[MACE-MPA-0+D3(BJ) (machine-learned potential)] C28H18N2O2 [P21/c], at 4.5 GPa (remark: doubtful: it relaxed to a cell whose proportions differ from the given one's by over 8%): lowest Γ-point phonon frequency excluding acoustic modes (imaginary reported as negative) = 14.31 cm^-1
[r2SCAN] In7Pb5 [Pmm2], +2.25% biaxial strain in the (001) plane: a = 3.416 Å, b-axis lattice constant = 10.71 Å, cell length c = 9.467 Å, D_calc = 8.818 g/cc, mean NN distance = 3.366 Å, shortest In–neighbor distance in the first coordination shell = 3.307 Å
[TM] Pd8TeS [P-4]: DOS near E_F (about ±0.2 eV) = 0.490 states/eV per atom
[PBEsol0] Ba3SSe2 [P-3m1]: theoretical E_g^dir = 3.674 eV
[r2SCAN] Al4Ga2Sb3As3 [P3m1]: B_0 = 63 GPa
[SG4] Hg5CdS2Te4 [P3m1]: heat of formation = -0.12 eV per atom
[MS1] MgMn2Rh3 [P4/mmm]: magnetic moment = 1.32 μ_B/atom
[HSE06] La2CoIn8 [P4/mmm]: DOS near E_F (about ±0.4 eV) = 0.354 states/eV per atom, Hill shear modulus = 37.68 GPa, E_VRH = 94.24 GPa, c11 = 116.6 GPa, c12 = 37.26 GPa, c13 = 35.59 GPa
[PET-OMat-S (machine-learned potential)] MgZn2InGaO6 [Pm]: volume per atom = 12.4 Å³/atom
[LDA] Al3Ru2Nb [P4/mmm]: volume per atom = 14.1 Å³/atom
[PBEsol] Sn2Pd2Nd [I4/mmm], on the lattice of NdPd2Ge2: theoretical band gap E_g = 0.00 eV
[HSE06+D3(BJ)] HfS3 [Cmcm]: theoretical E_g^dir = 1.771 eV [measured: HfS3 (monoclinic ZrSe3-type, P21/m): smallest direct gap 2.3 eV (nanostructure, UV-vis-NIR absorption)]